Simulation summary

DFT (PBEsol) predicts that Zr2AgAl (space group #123) has an incompressibility of 114 GPa. DFT (PBEsol) gives MnIr5 (space group #65) an E_form of -0.10 eV atom⁻¹. DFT (PBEsol) predicts that PdCuSn2 (space group #225) has an atomic volume of 18.2 Å3/atom. r2SCAN meta-GGA gives CaMg2Sb2 (space group #164) a lowest ω_opt(Γ) (< 0 if imaginary) of 79.82 cm⁻¹, an orientation-averaged phonon thermal conductivity at room temperature of 5.464 W m⁻¹ K⁻¹, a lattice thermal conductivity perpendicular to the c axis at room temperature of 5.717 W m⁻¹ K⁻¹, a κ_ph ∥ c at room temperature of 4.958 W m⁻¹ K⁻¹ and an isotopically pure lattice thermal conductivity κ_pure at room temperature, averaged over x, y and z of 5.538 W m⁻¹ K⁻¹. When it is measured, the thermal conductivity is 4.55 W/(m K) (polycrystal, 295 K, laser flash). HSE06 hybrid DFT gives Cd3HgS3Te (space group #8) an E_form of -0.60 eV atom⁻¹. rVV10 gives Hg2BrI (space group #101) an E_form of -0.16 eV atom⁻¹. PET-OMat-S (machine-learned potential) predicts that Gd2Si2O7 (space group C2/m) (remark: without LO-TO splitting) has a highest phonon wavenumber at q = 0 (without LO–TO splitting) of 1037 cm⁻¹. DFT (PBEsol) predicts that ScRhZn3Cd (space group #160) has a transverse elastic wave velocity in the polycrystal of 2.929 km s⁻¹ and a Debye temperature (elastic) of 390.0 K. PET-MAD-S 1.6 (machine-learned potential) gives In5Ga2As3Bi4 (space group #160) (remark: metallic, and in good metals electrons carry most of the heat; the lattice part leaves out scattering by electrons, so may be too high) a lowest ω_opt(Γ) (< 0 if imaginary) of 18.74 cm⁻¹, an orientation-averaged phonon thermal conductivity at room temperature of 3.506 W m⁻¹ K⁻¹, a lattice thermal conductivity perpendicular to the c axis at room temperature of 3.898 W m⁻¹ K⁻¹, a κ_ph ∥ c at room temperature of 2.724 W m⁻¹ K⁻¹ and an isotopically pure lattice thermal conductivity κ_pure at room temperature, averaged over x, y and z of 3.512 W m⁻¹ K⁻¹. DFT (PBEsol) gives PtAg3 (space group #12) an atomic volume of 16.1 Å3/atom. r2SCAN meta-GGA predicts that Au2In (space group I4/mmm) has a Debye temperature (elastic) of 119.0 K. SCAN predicts that SrCu2Ge (space group #166) has an E_form of -0.33 eV atom⁻¹. DFT-LDA predicts that silicon ditelluride (space group #72) (at 6 GPa) has an atomic volume of 25.4 Å3/atom. SevenNet-l3i5 (machine-learned potential) gives BeZn3Se4 (space group Pm) (+0.8% biaxial strain in the (010) plane) an E_strain of 0.956 meV atom⁻¹ and a ⟨σ_∥⟩ (tension positive) of 0.863 GPa. r2SCANh gives InGa4P2As3 (space group #160) (-1.2% biaxial strain in the (0001) plane) a calculated smallest direct gap of 1.665 eV, an E_strain of 3.655 meV atom⁻¹ and a ⟨σ_∥⟩ (tension positive) of -2.194 GPa. optB88-vdW predicts that Sr2IrCuN2 (space group #47) (remark: without LO-TO splitting) has a highest phonon wavenumber at q = 0 (without LO–TO splitting) of 867 cm⁻¹.